DFT results

1. 2H-MoS2 [P63/mmc]: r2SCAN+rVV10 incompressibility 58 GPa [experimental value: bulk modulus 53.4 GPa]
2. α-copper(II) orthovanadate: r2SCAN+rVV10 incompressibility 82 GPa [experimental value: bulk modulus 52 GPa (high-pressure synchrotron X-ray diffraction)]
3. RbInBr₂ [R-3m, No. 166]: r2SCAN+rVV10 ΔE_f -1.31 eV/atom
4. Bi₂Sn₂Te₂S₃(0001) surface [P-3m1, No. 164]: r2SCAN+rVV10 surface energy σ 0.15 J/m^2
5. Zn₂Sn₂As₃P(20-1) surface [C2, No. 5]: r2SCAN+rVV10 (remark: may be polar) surface energy σ 0.99 J/m^2
6. barium monoferrite (BaFe₂S₄): r2SCAN volume per atom 23.0 Å³ per atom
7. Ba₂PtH₆ [Cmce, No. 64]: HSE06 calculated direct band gap 2.72 eV, calculated electronic band gap E_g with SOC included 2.62 eV
8. antifluorite dilithium telluride: HSE06 calculated band gap E_g 3.18 eV
9. wurtzite cobalt monoxide: r2SCAN+U maximum atomic magnetic moment μ_max 2.46 μ_B, saturation magnetization 0.00 T, ferromagnetic stabilization energy relative to the lowest competing magnetic order -56 meV per magnetic atom [experimental value: CoO (Fm-3m): ordered moment 3.864 μB (for Co, 100 K, neutron powder diffraction)]
10. garnet-type Mn₃Al₂Ge₃O₁₂: r2SCAN+U ΔE_f -2.36 eV/atom
11. LiCdCl₃ [P2₁/m, No. 11]: r2SCAN volume per atom 23.9 Å³ per atom
12. TiGe [Pnma, No. 62]: PBEsol G-modulus 80 GPa, Young's modulus E 202 GPa